A substitutional nickel impurity at the platinum site (10-fold site) in tetragonal Pt8Al21 (I41/a, #88) (1 in every 16 substituted) was studied in r²SCAN-L, where its density of states within about 0.4 eV of the Fermi level equals 0.212 states/eV per atom. Within DFT (r2SCAN), C substituting for N (next to 2 Ge and 2 Si) in SnGe2Si3N8 (Imm2) (1 in 16) is found to have a substitution energy of 3.4 eV. Within hybrid DFT (HSE06), tetragonal Hf3ZrC4 (110) (P4/mmm, #123) (slab thickness = 6.9 Å) is found to have a calculated band gap of 0.0 eV. Within hybrid DFT (HSE06), honeycomb layered Na3SbCo2O6 (010) (slab thickness = 13.6 Å) is found to have an electron affinity of 1.8 eV. hexagonal La2Cu3Ga6 (10-10) (P-62m, #189) (slab thickness = 19.7 Å) was studied in DFT (r2SCAN), where its mean distance to the nearest neighbour equals 2.594 Å, its distance between the film's outermost nuclei equals 17.75 Å and its shortest distance between two atoms equals 2.382 Å. monoclinic Fe4NiIn2 (C2/m, #12) was studied in DFT (PBEsol), where its density of states within about 0.4 eV of the Fermi level equals 0.620 states/eV per atom, its spin polarisation near the Fermi level equals -14.36 % and its largest spin moment on one atom equals 2.410 μB. Within HSE06+D3, a two-dimensional (2D) nanosheet of rhombohedral SrS2O6 (R3, #146) (number of layers: 1) is found to have an electron affinity of 1.8 eV. Within DFT (r2SCAN), tetragonal AlNbO4 (100) (I41md, #109) (slab thickness = 9.7 Å) is found to have an ionization energy of 7.6 eV. Within DFT (PBEsol), monoclinic MnAu2Ag6 (C2/m, #12) is found to have a net moment of 0.5 μB/atom. Within DFT (LDA), a substitutional tellurium impurity at the sulfur site (next to 2 Sn and 1 Zr) in monoclinic ZrTiSn2S8 (P2/m, #10) (1 in every 16 substituted) is found to have a density of states within about 0.4 eV of the Fermi level of 0.258 states/eV per atom. In2Al2Ga2Te5Se (Cm) was studied in DFT (LDA), where its hole mass (harmonic mean over directions) equals 0.399 m_e. CoPtNi3Al3 (Pm) was studied in MS0, where its density of states within about 0.4 eV of the Fermi level equals 0.576 states/eV per atom. Within DFT (PBEsol), orthorhombic Mg3S2Se (010) (Immm, #71) (slab thickness = 13.2 Å) is found to have a calculated smallest direct gap of 2.418 eV. L12 NbRh3 was studied in DFT (r2SCAN), where its lattice constant a equals 3.869 Å, its density equals 11.52 g/cm³, its mean distance to the nearest neighbour equals 2.736 Å and its mean distance from Nb to its 12 nearest neighbours equals 2.736 Å. In the lab, it shows a = 3.857 Å (diffraction). Within DFT (PBEsol), a substitutional palladium impurity at the aluminum site in rhombohedral perovskite LaAlO3 (1 in every 8 substituted) is found to have a net spin moment of the cell of 0.999 μB and a largest spin moment on one atom of 0.565 μB. Sc3CoZn2 (P4/mmm) was studied in DFT (r2SCAN), where its energy of formation equals -0.4 eV/atom. Within HSEsol, rhombohedral Sc2SbS (11-20) (R3m, #160) (slab thickness = 9.3 Å) is found to have a density of states within about 0.2 eV of the Fermi level of 0.184 states/eV per atom. Within DFT (PBEsol), a neutral silicon vacancy in tetragonal CeMo2CSi2 (P4/mmm, #123) (24-site supercell, all Δμ = 0 relative to the elemental phases) is found to have a defect formation energy of 2.6 eV. Within DFT (PBEsol), a neutral titanium vacancy in tetragonal ZrTiGe2Te2 (P4mm, #99) (24-site supercell, all Δμ = 0 relative to the elemental phases) is found to have a defect formation energy of 2.5 eV. Within r²SCAN+SOC, a substitutional niobium impurity at the hafnium site in tetragonal Mg2HfIn (P4/mmm, #123) (1 in every 8 substituted) is found to have a density of states within about 0.4 eV of the Fermi level of 0.406 states/eV per atom. cubic Cu2O (311) (Pn-3m, #224) (slab thickness = 6.4 Å) was studied in DFT (PBEsol), where its ionization energy equals 4.8 eV. Experimentally, Cu2O (Pn-3m) has an ionisation energy of 5.4 eV. Within DFT (PBEsol), cubic CdHfF6 (001) (Fm-3m, #225) (slab thickness = 12.6 Å) is found to have an ionization energy of 9.6 eV. Within HSEsol, monoclinic BaLa5Sb6 (010) (C2/m, #12) (slab thickness = 13.9 Å) is found to have a calculated band gap of 0.0 eV. A neutral O vacancy in MnPd2O6 (P-31m) (27-atom cell) was studied in r²SCAN+rVV10, where its net spin moment of the cell equals 9 μB and its largest spin moment on one atom equals 2.681 μB.